Crystal  Symmetry  System  Functional  Remark  Result  lab value
Au₂In  I4/mmm, no. 139  on the lattice of Au2Al  PBEsol  -  mean nearest-neighbour distance 2.759 Å; avg. NN distance at the In site (14 neighbors) 2.945 Å  -
SrZn₂AlSi  I4mm, no. 107  -  PBEsol  -  volume per atom 19.3 Å3/atom  -
Zr₃SeS₅  R3, no. 146  -  HSE06+D3(BJ)  -  heat of formation -1.81 eV per atom  -
Tl₃TeBr  C2/m, no. 12  -  rVV10  -  lowest zone-center optical phonon frequency (negative if imaginary) 15.62 cm-1  -
CaC₂  P4₂/mnm, no. 136  -  B1WC  -  calculated smallest valence-to-conduction band gap at the same k-point 3.550 eV  -
ScCuS₂  R3m, no. 160  -  DD-PBE0+SOC  -  calculated smallest valence-to-conduction band gap at the same k-point 2.225 eV  ScCuS2 (P3m1): smallest direct gap 2.3 eV (optical absorption)
In₃BP₃As  R3m, no. 160  -  r2SCAN  -  crystal density 4.732 g/cm^3; mean nearest-neighbour distance 2.359 Å; lattice parameter a 4.001 Å; lattice constant c 39.73 Å; avg. NN distance at the B site (4 neighbors) 2.274 Å  -
Rb₂PbSe₂O₈  R-3m, no. 166  -  r2SCAN-L  -  me* 0.66 m0  -
Al2NP  R3m  -4.5% biaxial strain in the (0001) plane  PBEsol  -  energy difference ΔE with respect to the unstrained lattice 36.57 meV atom⁻¹; mean in-plane normal stress in the tension-positive convention -8.791 GPa  -
SbAsTeSe₂  Cm, no. 8  -  rVV10  without LO-TO splitting  highest optical phonon frequency at Γ 212 cm-1  -
AsScSeTe₂  R-3m, no. 166  -  r2SCAN+rVV10  without LO-TO splitting  highest optical phonon frequency at Γ 256 cm-1  -
RbAgSeTe2  C2/c  -  r2SCAN  -  avg. NN distance at the Ag site (2 neighbors) 2.802 Å  -